DFT-LDA predicts that Na2Sb2Th in P-3m1 has a calculated band gap of 0.84 eV. r2SCAN meta-GGA gives AcCsSe2 in P63/mmc (biaxially strained by -0.8% in the (11-20) plane) a calculated band gap of 2.85 eV. TM gives NbTiGe in P-62m a calculated band gap of 0.00 eV. DSH+SOC predicts that MgCdZn2O4 in R3m has a calculated band gap of 2.95 eV. HSE06+D3 gives GaSCl in P21/m a calculated band gap of 3.99 eV. HSE03 predicts that CuNiO2 in C2/m (remark: doubtful: it relaxed to a cell whose proportions differ from the given one's by over 8%) has a calculated band gap of 0.63 eV. As measured, CuNiO2 (phase not stated) has a band gap of 2.4 eV (sol-gel film, grain size 115 nm). GGA-PBEsol gives Lu2O6TiZn in R-3 a calculated band gap of 3.08 eV. r2SCAN meta-GGA predicts that Cu2MgRh in I-4m2 (cell parameters taken from MgAgCu2) has a calculated band gap of 0.00 eV. HSE06 hybrid DFT gives AlAs in P42/mnm (-1.2% strain applied along the [110] axis) a calculated band gap of 2.00 eV. In the lab, unstrained AlAs (F-43m) shows a band gap of 2.16 eV. GGA-PBEsol gives AgCuFr2S4 in Amm2 a calculated band gap of 0.79 eV. revTPSS gives PTa in I41md (-2.4% strain along the [110] axis, no transverse cell relaxation) a calculated band gap of 0.00 eV. In the lab, unstrained PTa (I41md) shows a band gap of 0 eV (metallic, no gap). HSE06 hybrid DFT gives Cs2H4Sr in I4/mmm (cell parameters taken from Cs2CaH4) a calculated band gap of 3.77 eV. PBEsol+SOC predicts that NiPdReSe6 in P312 (cell parameters taken from MnNiPdSe6) has a calculated band gap of 0.00 eV. HSE06 hybrid DFT predicts that AlB4P3As2 in R3m (at 3 GPa) has a calculated band gap of 0.83 eV. sX-LDA gives BrCl2Ga in C2/m (at a pressure of 6 GPa) a calculated band gap of 4.63 eV. PBEsol+DMFT gives GeTiV in Ima2 a calculated band gap of 0.00 eV. GGA-PBEsol gives Cl6Fr2InTl3 in Amm2 (remark: doubtful: the cells may differ in a second way, such as a distortion that only some of them made, so their differences needn't come from the stated change) a calculated band gap of 2.41 eV. HSE06 hybrid DFT gives Au4Sn in I-42m a calculated band gap of 0.00 eV. HSE12 gives Ba2LaBiO6 in C2/m (-1.5% uniaxial strain along [010]) a calculated band gap of 4.21 eV. Experiment gives unstrained Ba2LaBiO6 (C2/m) a band gap of 1.6 eV (optical absorption). GW (G0W0 from HSE06) predicts that Ba2O5RbTa in Immm has a calculated band gap of 5.07 eV. N12 gives SiTiV in P4/nmm (-2% strain applied along the [100] axis) a calculated band gap of 0.00 eV. HISS gives LaSi4Ti2 in I4/mmm (cell parameters taken from LaTi2Ga4) a calculated band gap of 0.00 eV. r2SCAN+SOC gives Au5In in P4/mmm a calculated band gap of 0.00 eV. GW (G0W0 from PBE) predicts that Ge2NbO6Sc in Amm2 has a calculated band gap of 4.52 eV.